PET-OMat-S (machine-learned potential) run on Li4As3PSe8 in Cm finished: energy of formation = -0.5 eV/atom
PBE run on CaCo₂As₂ in I4/mmm, No. 139 finished: density of states within about 0.4 eV of the Fermi level = 0.662 states/eV per atom, largest spin moment on one atom = 0.689 μB; vs experiment: ordered moment = 0.37 μB (for Co, 10 K, saturation magnetisation)
SevenNet-0 (machine-learned potential) run on Cs₂Ni₂PdSe₄ in C2/m, No. 12 finished: shear modulus (Hill average) = 5.83 GPa, Young's modulus (Hill average) = 15.66 GPa, highest zone-centre vibration of the computed cell = 253.7 cm⁻¹, energy of mixing from Cs2Ni3Se4 and Cs2Pd3Se4 in the Fmmm structure = 2.734 meV/atom, Poisson's ratio (Hill average) = 0.344, longitudinal speed of sound in a polycrystal = 2.168 km/s
PBE run on LaNiGa₂ in Cmmm, No. 65, (100) surface, slab thickness = 4.3 Å finished: density of states within about 0.2 eV of the Fermi level = 1.101 states/eV per atom
r2SCAN run on Sr₂TiReO₆ in Fm3̄m, No. 225 finished: density of states within about 0.4 eV of the Fermi level = 0.210 states/eV per atom, spin polarisation near the Fermi level = 24.30 %, largest spin moment on one atom = 1.830 μB
MACE-MPA-0+D3(BJ) (machine-learned potential) run on ScGaO₃ in R3̄, No. 148 finished: energy of mixing from Ga2O3 and Sc2O3 in the R-3 structure = -0.387 meV/atom
MACE-MPA-0 (machine-learned potential) run on SnSiO4 in Pmn21 finished: volume = 10 Å³/atom
r2SCAN run on hafnium(IV) silicate (HfSiO₄) in I4₁/amd, No. 141, O-site N, substitution level 1/24 finished: net spin moment of the cell = 1 μB, largest spin moment on one atom = 0.534 μB
LDA run on NiFe in R-3m, (10-10) surface, 3.6 Å film finished: work function = 4.7 eV
r2SCAN run on SnHfO₄ in I4₁md, No. 109, (110) surface, slab thickness = 4.8 Å finished: calculated smallest direct gap = 2.950 eV
r2SCAN run on Sr2H3I in P-3m1, (11-20) surface, 10.6 Å film finished: electron affinity = 1.0 eV
r2SCAN run on Ga₆P₃Sb₂As in P1, No. 1, Ga-site In (site 1 of 3), substitution level 1/18 finished: lattice constant a = 5.728 Å, lattice constant b = 7.034 Å, lattice constant c = 8.120 Å, mean distance from the doped site to its 4 nearest neighbours = 2.640 Å, change in volume per atom = 1.260 %
PBEsol run on CdZnO2 in P3m1, (11-20) surface, 8.4 Å film finished: ionization energy = 5.8 eV
rev-vdW-DF2 run on MoSSe in P6̄m2, No. 187, Mo-site Sc (next to 6 S), substitution level 1/8 (remark: doubtful: the moment doesn't fit the electron count, so bands are partly filled on this k-mesh) finished: net spin moment of the cell = 0.805 μB, largest spin moment on one atom = 0.145 μB
r2SCAN run on face-centered cubic actinium, (110) surface, slab thickness = 11.7 Å (remark: doubtful) finished: density of states within about 0.2 eV of the Fermi level = 1.610 states/eV per atom
PBEsol run on Heusler VCo₂Sn, (110) surface, slab thickness = 4.2 Å finished: calculated band gap = 0.0 eV
PBE run on tungsten(IV) telluride (WTe₂), W-site Bi in a sheet, with 8.33% bismuth and -0.75% equibiaxial strain in the sheet plane finished: work function = 4.3 eV
PBEsol run on GdY in P6̄m2, No. 187 finished: density of states within about 0.4 eV of the Fermi level = 1.926 states/eV per atom, spin polarisation near the Fermi level = -20.76 %, largest spin moment on one atom = 6.976 μB
r2SCAN run on CdSiNSb in P3m1, No. 156, (112̄0) surface, slab thickness = 9.8 Å finished: electron affinity = 3.9 eV
PW91 run on Ag₄In₇Bi in Amm2, No. 38 (remark: doubtful) finished: density of states within about 0.4 eV of the Fermi level = 0.395 states/eV per atom
PBEsol run on Y₂TeO₆ in R3̄, No. 148, (101̄1) surface, slab thickness = 19.5 Å finished: calculated band gap = 2.9 eV
PBE run on IrRh₂ in P3̄m1, No. 164, biaxially strained by -1.6% in the (0001) plane ({111} in cubic notation) finished: density of states within about 0.4 eV of the Fermi level = 1.236 states/eV per atom
PBEsol run on WN2 in P63/mmc, (11-20) surface, 5.8 Å film finished: mean distance to the nearest neighbour = 1.568 Å, distance between the film's outermost nuclei = 4.315 Å, shortest distance between two atoms = 1.318 Å
PET-OMat-S (machine-learned potential) run on InGaAl₂N₄ in Pm, No. 6, Al-site Mg (site 2 of 2), substitution level 1/8 finished: substitution energy = 1.9 eV